Calculated properties

DFT-r2SCAN run on Fr2NiH4 [I4/mmm], at 4.5 GPa finished: electron effective mass m* = 0.42 m_0
DFT-r2SCAN run on Ti4FeAu3 [P4/mmm], (110) plane strained biaxially by -0.75% finished: N(E) within ~0.2 eV of E_F = 1.055 states/eV per atom, strain energy per atom = 1.393 meV atom⁻¹, mean in-plane stress (negative in compression) = -1.527 GPa
DFT-PBEsol run on Hf2Co3Si [P63/mmc] finished: bulk modulus B = 210 GPa
OFR2 run on tantalum diselenide [R-3m], +1.6% biaxial strain in (0001), no Poisson relaxation finished: N(E) within ~0.2 eV of E_F = 0.613 states/eV per atom, avg. Fermi velocity v_F = 4.436 10⁵ m/s
PET-OMat-S (machine-learned potential) run on Sn2C13Si [P3m1] finished: formation enthalpy = 0.9 eV/atom
DFT-PBEsol run on PbSb2O6-type nickel antimonate, at p = 3 GPa finished: calculated E_gap = 0.7 eV [lab value: NiSb2O6 (tetragonal trirutile, P42/mnm): band gap 3.2 eV (powder, nanostructure, UV-vis absorption)]
DFT-r2SCAN run on Na2MgZnF6 [R3] (remark: doubtful) finished: harmonic average of the effective mass of holes over crystal directions = 6.824 m_0
EAM (force field) run on AgPtAu6 [I4/mmm] finished: bulk modulus B = 167 GPa
DFT-HSE06 run on ordered In0.4Ga0.6P [Imm2], (100) plane strained biaxially by +0.8% finished: atomic volume = 23 Å3/atom
DFT (LDA) run on Pd2NiSiGe2 [P-4m2] (remark: doubtful: it includes the strain energy of another functional's geometry) finished: formation enthalpy = -0.4 eV/atom
DFT (LDA) run on PuZn2 [Fd-3m] finished: magnetic moment = 1.8 μB per atom
DFT-r2SCAN run on Co5Ge [P-3m1], at p = 5 GPa finished: magnetic moment = 1.4 μB per atom